{"formula": "trigonal scandium sesquisulfide", "sg": "P-3m1, #164", "case": "freestanding sheet, layer count 3", "xc": "HSE06+D3", "electron affinity [eV]": 4.85}
{"formula": "orthorhombic Mn6Co5Ni", "sg": "Immm, #71", "case": "neutral vacancy on the Mn sublattice (next to 7 Co and 1 Ni), 24 atoms per supercell, pure elements as reference", "xc": "PET-OMat-S (machine-learned potential)", "formation energy [eV]": 2.42}
{"formula": "Ti3Se", "sg": "P1", "case": "Te substituting for Se, 1 in 8", "xc": "r2SCAN+D3(BJ)-ATM", "density of states within about 0.4 eV of the Fermi level [states/eV per atom]": 0.771}
{"formula": "BaBi2O6", "sg": "P-31m", "case": "(10-11) surface, 14.8 Å film", "xc": "HSE06", "mean distance to the nearest neighbour [Å]": 2.135, "distance between the film's outermost nuclei [Å]": 13.32, "shortest distance between two atoms [Å]": 1.953}
{"formula": "orthorhombic Sr3SSe2", "sg": "Immm, #71", "case": "neutral Se antisite on the S site, cell size N_atoms = 30", "xc": "HSE06", "calculated widest gap near the Fermi level [eV]": 3.190, "calculated gap between filled and empty levels [eV]": 3.190}
{"formula": "trigonal Mg2ScPd2", "sg": "P-3m1, #164", "case": "Ag on the Mg site, sublattice concentration 1/12", "xc": "TM", "density of states within about 0.4 eV of the Fermi level [states/eV per atom]": 0.537}
{"formula": "orthorhombic Ti2TaSi6(001) surface", "sg": "C222, #21", "case": "6.5 Å thin film", "xc": "PET-OMat-S (machine-learned potential)", "surface energy [J/m2]": 1.63}
{"formula": "monoclinic Mg2VO3", "sg": "C2/m, #12", "xc": "PBEsol+DMFT", "largest lasting moment of a d shell in the paramagnet [μB]": 2.871, "largest instantaneous moment of a d shell [μB]": 2.954}
{"formula": "Pd5AuCu2", "sg": "I4/mmm", "case": "Cd substituting for Cu, 25% Cd", "xc": "r2SCAN", "lattice constant a [Å]": 5.541, "lattice constant c [Å]": 7.773, "mean distance from the doped site to its 12 nearest neighbours [Å]": 2.794, "change in volume per atom [%]": 3.101}
{"formula": "cubic V4CoRu3", "sg": "Im-3m, #229", "xc": "HSEsol", "calculated band gap [eV]": 0.00}
{"formula": "hexagonal Mg3La3Ir2Au(10-10) surface", "sg": "P-62m, #189", "case": "19.6 Å thin film", "xc": "PBEsol", "density of states within about 0.2 eV of the Fermi level [states/eV per atom]": 0.640}
{"formula": "monoclinic Sc6SiSe3S2(010) surface", "sg": "C2/m, #12", "case": "5.6 Å thin film", "xc": "HSEsol", "work function [eV]": 2.85}
{"formula": "tetragonal KTl2TaSe4", "sg": "I-42m, #121", "case": "Cd on the Tl site, 25% Cd substitution", "xc": "PBEsol", "remark": "doubtful", "net spin moment of the cell [μB]": 0.331, "largest spin moment on one atom [μB]": 0.092}
{"formula": "B19 TiPd", "sg": "Pmma", "case": "Zr substituting for Ti, 1 in 16", "xc": "HSE06", "remark": "doubtful: the cells may differ in a second way, such as a distortion that only some of them made, so their differences needn't come from the stated change", "density of states within about 0.4 eV of the Fermi level [states/eV per atom]": 0.707}
{"formula": "hexagonal FeCo9", "sg": "P-6m2, #187", "case": "C on the Co site (site 2 of 5), 11.1% C substitution", "xc": "PBEsol+DMFT", "largest lasting moment of a d shell in the paramagnet [μB]": 1.343, "largest instantaneous moment of a d shell [μB]": 2.215}
{"formula": "triclinic LaY5SbAs5", "sg": "P1, #1", "xc": "WC", "remark": "doubtful: it includes the strain energy of another functional's geometry", "formation energy [eV/atom]": -1.54}
{"formula": "In8Te3Se2S3", "sg": "Cm", "case": "neutral Te vacancy (site 1 of 3), 48-atom cell", "xc": "r2SCAN", "mean outward shift of the defect site's first shell of neighbours [Å]": -0.501, "largest shift of a host atom [Å]": 2.091}
{"formula": "SrSn4", "sg": "Cmcm", "case": "(110) surface, 18.3 Å film", "xc": "HSE06", "calculated band gap [eV]": 0.00, "expt.": "bulk SrSn4 (Cmcm): band gap = 0 eV (a metal, no gap)"}
{"formula": "tetragonal CaPb4TeSe4", "sg": "I4/m, #87", "xc": "HSE06", "formation energy [eV/atom]": -0.87}
{"formula": "Au4Cu", "sg": "I4/mmm", "case": "(101) surface, 8.5 Å film", "xc": "EAM (force field)", "surface energy [J/m2]": 1.25, "expt.": "Cu0.2Au0.8 (alloy): mean surface energy = 1.14 J/m² (1123 K)"}
{"formula": "silicon diarsenide", "case": "neutral vacancy on the As sublattice (site 3 of 4) in a sheet, cell size N_atoms = 48", "xc": "r2SCAN+rVV10", "ionization energy [eV]": 5.47}
{"formula": "monoclinic Fe2Co3PdPt", "sg": "Cm, #8", "xc": "HISS", "density of states within about 0.4 eV of the Fermi level [states/eV per atom]": 0.278, "spin polarisation near the Fermi level [%]": -19.15, "largest spin moment on one atom [μB]": 3.436, "energy of mixing from Fe2Co3Pt2 and Fe2Co3Pd2 in the C2/m structure [meV/atom]": -14.15}
{"formula": "orthorhombic Al5AsTe2Se2", "sg": "Immm, #71", "xc": "PET-OMAD-S (machine-learned potential)", "shear modulus (Hill average) [GPa]": 26.17, "Young's modulus (Hill average) [GPa]": 68.49, "highest zone-centre vibration of the computed cell [cm⁻¹]": 269.6, "Poisson's ratio (Hill average)": 0.308, "longitudinal speed of sound in a polycrystal [km/s]": 4.394, "transverse speed of sound in a polycrystal [km/s]": 2.312}
{"formula": "tetragonal MnFe2Al", "sg": "I4/mmm, #139", "case": "Bi on the Mn site, sublattice concentration 1/8", "xc": "BEEF-vdW", "remark": "doubtful: it includes the strain energy of another functional's geometry", "substitution energy [eV]": 2.90}
{"formula": "Ti2Pt2NiCuZn2", "sg": "P-4m2", "case": "neutral Zn vacancy, 32-atom cell", "xc": "AM05", "density of states within about 0.4 eV of the Fermi level [states/eV per atom]": 0.745}
{"formula": "hexagonal Y5Ge3", "sg": "P6_3/mcm, #193", "case": "Sc on the Y site (8-fold site), sublattice concentration 1/20", "xc": "HSE06", "substitution energy [eV]": 0.09}
{"formula": "orthorhombic Ba3Au4(100) surface", "sg": "Immm, #71", "case": "10.9 Å thin film", "xc": "MACE-MPA-0 (machine-learned potential)", "surface energy [J/m2]": 0.51}
{"formula": "monoclinic SnSi5CGe5", "sg": "Cm, #8", "case": "neutral Ge antisite on the Si site (site 5 of 5), cell size N_atoms = 36", "xc": "r2SCAN", "density of states within about 0.4 eV of the Fermi level [states/eV per atom]": 0.077}
{"formula": "tetragonal Ag9Cu(110) surface", "sg": "P4/mmm, #123", "case": "4.1 Å thin film", "xc": "PBEsol", "calculated band gap [eV]": 0.00}
{"formula": "tetragonal Ba3MgAg2", "sg": "P4/mmm, #123", "case": "neutral vacancy on the Ag sublattice, 24 atoms per supercell, pure elements as reference", "xc": "PET-OMat-S (machine-learned potential)", "formation energy [eV]": 0.56}
{"formula": "tetragonal zinc orthosilicate(100) surface", "sg": "I-42m, #121", "case": "11.8 Å thin film", "xc": "r2SCAN", "calculated band gap [eV]": 2.89, "expt.": "bulk Zn2SiO4 (willemite, R-3): band gap = 5.4 eV"}
{"formula": "cubic TiMnRuSn(110) surface", "sg": "F-43m, #216", "case": "8.7 Å thin film", "xc": "PBEsol", "surface energy [J/m2]": 1.85}